{"compound": "GaAl₃GeAs₂Se", "space_group": "#8", "method": "DFT-LDA", "remark": "doubtful: it includes the strain energy of another functional's geometry", "mixing energy relative to Ga₄GeAs₂Se and Al₄GeAs₂Se in the I4̄2m structure [meV per atom]": 1.343}
{"compound": "wurtzite ZnO", "space_group": "P63mc", "method": "PET-OMAD-S (machine-learned potential)", "remark": "without LO-TO splitting", "highest-frequency Γ mode without LO–TO splitting [cm-1]": 523, "expt.": "highest zone-centre phonon 551.7 cm⁻¹ (single crystal, 10 K, inelastic neutron scattering)"}
{"compound": "MgCaAsCl", "space_group": "#166", "system": "at 6 GPa", "method": "rVV10", "remark": "without LO-TO splitting", "highest-frequency Γ mode without LO–TO splitting [cm-1]": 308}
{"compound": "TiPb₂S₃Se₃", "space_group": "#156", "method": "r2SCAN+D3(BJ)", "remark": "doubtful: the gap is so narrow that the bands may be crossed or inverted", "calculated energy band gap [eV]": 0.02}
{"compound": "W₃FeV₄", "space_group": "#229", "system": "+5.4% shear strain between [110] and [001]", "method": "WC", "calculated energy band gap [eV]": 0.00}
{"compound": "SnHgF₆", "space_group": "#148", "method": "DFT (PBEsol)", "ε(0)": 7.2}
{"compound": "In₂YLa₃Se₃S₃", "space_group": "#8", "method": "r2SCAN meta-GGA", "density ρ [g cm⁻³]": 5.361, "mean nearest-neighbour distance [Å]": 2.904, "cell length a [Å]": 7.563, "unit-cell parameter b [Å]": 12.89, "c-axis lattice parameter [Å]": 7.222, "β angle of the conventional unit cell [degrees]": 109.9}
{"compound": "InCu₂", "space_group": "#227", "method": "HISS", "calculated energy band gap [eV]": 0.00}
{"compound": "tetragonal hafnium dioxide", "system": "-3.6% biaxial strain in the (001) plane, other dimensions held", "method": "BEEF-vdW", "strain energy [meV per atom]": 59.38, "mean in-plane stress σ_∥ (positive = tensile) [GPa]": -24.60}
{"compound": "RuWTi₂", "space_group": "#225", "method": "MS-B86bl", "density of states within about 0.2 eV of the Fermi energy [states/eV per atom]": 0.941, "average band velocity magnitude at E_F [10⁵ m/s]": 4.806}
{"compound": "ordered In₀.₈Al₀.₂P₀.₈As₀.₂", "space_group": "#44", "system": "on the lattice of In4AlP4Sb", "method": "DFT (PBEsol)", "calculated direct band gap [eV]": 0.472}
{"compound": "Cs2PtCl2Br2", "space_group": "Pmm2", "system": "-3% biaxial strain in the (001) plane", "method": "r2SCAN meta-GGA", "remark": "without LO-TO splitting", "highest-frequency Γ mode without LO–TO splitting [cm-1]": 302}
{"compound": "SrCr2F6", "space_group": "P-31m", "method": "DFT (PBEsol)", "highest spin moment of any atom [μ_B]": 3.376}
{"compound": "indium monosulfide", "space_group": "#166", "method": "rev-vdW-DF2", "cell volume per atom [Å³ per atom]": 26.8, "expt.": "InS (Pnnm): volume 23.29 Å³/atom (diffraction)"}
{"compound": "Mg₃CaH₄P₄", "space_group": "#3", "method": "MACE-MPA-0 (machine-learned potential)", "remark": "doubtful: it relaxed to a cell whose proportions differ from the given one's by over 8%", "ΔE_f [eV per atom]": -0.42}
{"compound": "In5Al2P7", "space_group": "R3m", "method": "r2SCAN meta-GGA", "lowest optical phonon frequency at Γ (imaginary shown as negative) [cm-1]": 33.97, "isotropic average of the lattice thermal conductivity tensor at 300 K [W/m·K]": 29.88, "lattice thermal conductivity κ_⊥ (normal to c) at 300 K [W/m·K]": 33.61, "c-axis lattice thermal conductivity at 300 K [W/m·K]": 22.42, "orientation-averaged phonon thermal conductivity at 300 K for isotopically pure material [W/m·K]": 29.99}
{"compound": "Al₂GaBN₄", "space_group": "#156", "method": "r2SCAN50", "calculated energy band gap [eV]": 7.80}
{"compound": "Sn₂CoI₆", "space_group": "#12", "method": "r2SCAN+rVV10", "density ρ [g cm⁻³]": 5.144, "mean nearest-neighbour distance [Å]": 2.948, "cell length a [Å]": 16.07, "unit-cell parameter b [Å]": 4.277, "c-axis lattice parameter [Å]": 10.26, "β angle of the conventional unit cell [degrees]": 104.4}
{"compound": "AlBN₂", "space_group": "#115", "system": "at 7.5 GPa", "method": "DFT-LDA", "cell volume per atom [Å³ per atom]": 7.7}
{"compound": "Bi₂Ca₃Ba₃SbH₃", "space_group": "#155", "system": "at 2 GPa", "method": "HSE06 hybrid DFT", "calculated direct band gap [eV]": 1.111}
{"compound": "Co₄MoTi₅", "space_group": "#123", "method": "rMS-RPBEl", "calculated energy band gap [eV]": 0.00}
{"compound": "Au₃AgLa₂Si₄", "space_group": "#21", "method": "PET-OMat-S (machine-learned potential)", "shear modulus (VRH average) [GPa]": 51.37, "Young's modulus E in the Hill approximation [GPa]": 132.4, "highest Γ-point phonon frequency of the simulation cell [cm-1]": 403.9, "mixing energy relative to LaAg₂Si₂ and LaAu₂Si₂ in the I4/mmm structure [meV per atom]": -5.700, "ν (Hill average)": 0.289, "isotropic aggregate V_P [km/s]": 4.352}
{"compound": "TiAg₃F₇", "space_group": "#160", "system": "+1% uniaxial strain along [11-20]", "method": "r2SCAN meta-GGA", "lowest optical phonon frequency at Γ (imaginary shown as negative) [cm-1]": 63.76, "direction-averaged optical dielectric constant": 3.443, "n_avg (long-wavelength limit, mean over directions)": 1.855}
{"compound": "Ga₂SbTe₄", "space_group": "#87", "method": "DFT-LDA", "remark": "doubtful: it includes the strain energy of another functional's geometry", "ΔE_f [eV per atom]": -0.09}
{"compound": "Cs3TeO4Cl", "space_group": "P-43m", "method": "MVS", "remark": "doubtful", "reciprocal of the direction-averaged inverse hole effective mass [m₀]": 4.928}
{"compound": "Ca₂SeH₂", "space_group": "#164", "method": "BEEF-vdW", "m_e* [m₀]": 0.62}
{"compound": "TaTlBa₂O₆", "space_group": "#225", "method": "DFT-LDA", "direction-averaged optical dielectric constant": 5.327, "n_avg (long-wavelength limit, mean over directions)": 2.308, "birefringence Δn (n_e − n_o)": 0.000}
{"compound": "TeSeO₆", "space_group": "#148", "method": "GW (G₀W₀@HSE06)", "calculated energy band gap [eV]": 3.27}
{"compound": "Hg2Zn3Se4Te", "space_group": "R3m", "system": "at 2 GPa", "method": "MACE-MPA-0 (machine-learned potential)", "cell volume per atom [Å³ per atom]": 26.6}
{"compound": "Al₂GaP₂Sb", "space_group": "#119", "system": "+3% biaxial strain in the (001) plane", "method": "HSE06 hybrid DFT", "calculated direct band gap [eV]": 1.652}
{"compound": "BiBa₂KO₅", "space_group": "#71", "method": "r2SCAN+rVV10", "cell volume per atom [Å³ per atom]": 18.6}
{"compound": "ordered In₀.₂Ga₀.₈Sb", "space_group": "#44", "method": "r2SCAN+D3(BJ)-ATM", "ΔE_f [eV per atom]": -0.21}